Computed values

compound & space group & system & theory & remark & result & experimental value \\
\hline
V2PdSi2 & Immm & on the lattice of Ti2PdSi2 & DFT-HSE06 & without LO-TO splitting & top optical phonon 482 cm-1 & - \\
ordered Sn$_3$Te$_{0.5}$Se$_{1.5}$ & No. 38 & - & r²SCAN+rVV10 & - & energy of formation -0.10 eV/atom & - \\
CuMoZrHf & No. 216 & - & PET-OMat-S (machine-learned potential) & without LO-TO splitting & top optical phonon 190 cm-1 & - \\
In4GeS3 & I4/mmm & +2% uniaxial strain along [100], other dimensions held & DFT-PBEsol & without LO-TO splitting & top optical phonon 209 cm-1 & - \\
CuLuOS & No. 166 & - & optB88-vdW & doubtful: it includes the strain energy of another functional's geometry & energy of formation -2.21 eV/atom & - \\
rock-salt ZrN & - & [001], [110] shear strain component = +4.5% & DFT-PBEsol & - & theoretical band gap 0.00 eV & unstrained ZrN (Fm-3m): band gap = 0 eV (a metal, no gap) \\
SrCd$_4$O$_5$ & No. 87 & - & DFT-r2SCAN & - & energy of formation -1.60 eV/atom & - \\
CoSi2Al6 & P-62m & - & HISS & - & density of states within about 0.2 eV of the Fermi level 0.145 states/eV per atom & - \\
SnSr$_6$O$_8$ & No. 225 & - & revTPSS & - & theoretical band gap 2.67 eV & - \\
ZnAgAuPt & No. 99 & - & DFT-r2SCAN & - & lattice constant a 2.886 Å; lattice constant c 7.588 Å; density 14.85 g/cm³; mean distance to the nearest neighbour 2.704 Å & - \\
CuIr$_2$Pt & No. 123 & - & DFT-HSE06 & - & bulk modulus 274 GPa & - \\
ordered In$_{0.75}$Ga$_{0.25}$Se$_{0.5}$S$_{0.5}$ & No. 160 & - & PET-OMat-S+D3(BJ) (machine-learned potential) & - & volume 26.5 Å³/atom & - \\
AuPdRhZr & No. 47 & +1.6% strain along the [010] axis, no transverse cell relaxation & DFT-HSE06 & - & density of states within about 0.2 eV of the Fermi level 0.143 states/eV per atom; energy relative to the unstrained cell 3.827 meV/atom; uniaxial stress, positive in tension 4.581 GPa & - \\
SnInSeS & R3m & - & SevenNet-0 (machine-learned potential) & - & energy of formation -0.39 eV/atom & - \\
In$_2$ScYN$_4$ & No. 139 & under 8 GPa & DFT (LDA) & - & volume 12.0 Å³/atom & - \\
B5N4Sb & I-4 & - & DFT (LDA) & doubtful & mean electron mass 0.34 m_e & - \\
NbRb$_3$SeTe$_3$ & No. 160 & - & DFT-PBEsol & doubtful & mean electronic relative permittivity 5.194; long-wavelength refractive index (mean over directions) 2.279 & - \\
CuAuBaGe$_2$ & No. 119 & - & DFT-PBEsol & - & density of states within about 0.2 eV of the Fermi level 0.374 states/eV per atom; Drude plasma energy (mean over directions) 5.124 eV; Drude plasma energy (in the basal plane) 4.763 eV; Drude plasma energy (along c) 5.779 eV; resistivity times mean free path, ρλ (mean over directions) 14.75 10⁻¹⁶ Ω m²; resistivity times mean free path, ρλ (in the basal plane) 16.20 10⁻¹⁶ Ω m² & - \\
ordered Ga$_{0.8}$Al$_{0.2}$Sb & No. 44 & [001], [010] shear strain component = +6.75% & DFT-PBEsol & without LO-TO splitting & top optical phonon 315 cm-1 & - \\
Zr$_2$ScZn & No. 99 & in the unit cell of MgScZr$_2$ & DFT-r2SCAN & - & mean distance to the nearest neighbour 3.075 Å; mean distance from the Zn site to its 12 nearest neighbours 3.094 Å & - \\
Zn$_3$Se$_2$Te & No. 44 & - & DFT-PBEsol & - & volume 24.1 Å³/atom & - \\
RuMo$_2$Ti & No. 216 & under 9 GPa & DFT-PBEsol & - & volume 14.3 Å³/atom & - \\
ZnAg$_2$Pt$_2$ & No. 139 & - & DFT-PBEsol & - & lowest optical phonon at the zone centre (negative if imaginary) 67.01 cm⁻¹ & - \\
PbIn$_2$I$_5$Cl & No. 1 & - & DFT-PBEsol & - & hole mass (harmonic mean over directions) 1.209 m_e; shear modulus (Hill average) 3.53 GPa; Young's modulus (Hill average) 9.53 GPa; highest zone-centre vibration of the computed cell 199.9 cm⁻¹; energy of mixing from In2PbI6 and In2PbCl6 in the R3 structure 11.31 meV/atom; Poisson's ratio (Hill average) 0.351 & - \\